Calculated properties

WC run on eta-Sn4Au (Ccce), +3% uniaxial strain along [010], other dimensions held finished: calculated E_g = 0.00 eV
SCAN run on Sc2In2GaN5 (R3m), at 10 GPa finished: calculated E_g = 2.25 eV
GW (G0W0 from r²SCAN) run on Al4BPAs4 (Imm2) finished: calculated E_g = 1.52 eV
DD-RSH-CAM run on rock-salt GaN, +0.75% biaxial strain in the (110) plane finished: calculated E_g = 2.28 eV [expt.: unstrained GaN (wurtzite, P63mc): band gap = 3.5 eV]
optPBE-vdW run on Sn2GeTe6 (R-3) finished: calculated E_g = 0.00 eV
HSE06 run on GaMg2Zr (I4/mmm) finished: calculated E_g = 0.00 eV
HSE06 run on thortveitite-type In2Si2O7 finished: calculated E_g = 4.74 eV
M06 run on Cd5Mg2STe6 (Cm), +2% uniaxial strain along [010] finished: calculated E_g = 2.17 eV
LDA run on CoZr6Se2 (P-62m) finished: calculated E_g = 0.00 eV
HSE06 run on TaLaO4 (I41/a), at 20 GPa finished: calculated E_g = 6.06 eV
SCAN run on Al7Co2Nb2Ta (Cm) finished: calculated E_g = 0.00 eV
mTASK run on Al finished: calculated E_g = 0.00 eV [expt.: band gap = 0 eV (a metal, no gap)]